DFT results

SevenNet-l3i5 (machine-learned potential) run on Rb2Sn2O3 in R-3m, V_{Sn}[0] center, 28-atom supercell, elemental reference states finished: ΔEf = 2.4 eV
rev-vdW-DF2 run on Sr2PdAg in Fm-3m finished: DOS near EF (about ±0.2 eV) = 0.511 states/eV per atom, average Fermi velocity = 6.206 10⁵ m/s
LDA run on scandium(III) telluride (Sc2Te3) in Fddd, (100) surface, 8.1-Å-thick slab finished: electron affinity (EA) = 4.7 eV
HSE06 run on BaSrRhO3 in C2/m, (100) surface, 19.6 Å film finished: DOS near EF (about ±0.2 eV) = 0.284 states/eV per atom
SevenNet-l3i5 (machine-learned potential) run on Ag2ZnF5 (001) in Cmcm, 10.6-Å-thick slab finished: surface energy σ = 0.1 J/m²
DD-r2SCANH run on SrZrTeO6 in P312, V_{O}[0] center, 27-atom supercell finished: theoretical largest spacing between adjacent energy levels near the Fermi level = 4.689 eV, theoretical energy gap between occupied and unoccupied states = 4.689 eV
PBEsol run on LaCu4In in F-43m finished: theoretical energy gap between occupied and unoccupied states = 0.026 eV
PBEsol run on chalcopyrite MgSiAs2 in I-42d, Mn substituting for Si, 1 in 8 finished: total spin magnetic moment of the cell = 3 Bohr magnetons, largest local spin magnetic moment μ_spin = 2.863 Bohr magnetons
HSE12s run on LiO2Cl in P4_2/ncm, sheet, 3L finished: theoretical Eg = 4.8 eV
PBEsol run on Fe3CoNi12 in P4/mmm finished: DOS near EF (about ±0.4 eV) = 1.017 states/eV per atom, spin polarization around the Fermi energy = -65.50 %, Voigt–Reuss–Hill shear modulus = 110.4 GPa, VRH-averaged elastic modulus E = 285.0 GPa, second-order elastic constant C11 = 318.4 GPa, second-order elastic constant C12 = 181.8 GPa
PBEsol run on lithium orthotantalate (Li3TaO4) in P2/c, Mg_{Li} center (site 3 of 3), 1/12 substitution (remark: doubtful: the moment doesn't fit the electron count, so bands are partly filled on this k-mesh) finished: theoretical largest spacing between adjacent energy levels near the Fermi level = 3.974 eV, theoretical energy gap between occupied and unoccupied states = 0.000 eV; vs experimental value: undoped Li3TaO4 (alloy, Fm-3m): band gap = 4.65 eV
r2SCAN+D3(BJ)-ATM run on Sr3Ga3Ge2TaO14 in P321, neutral O vacancy (next to 1 Ga and 1 Ge), 46-atom cell, from the pure elements finished: ΔEf = 4.1 eV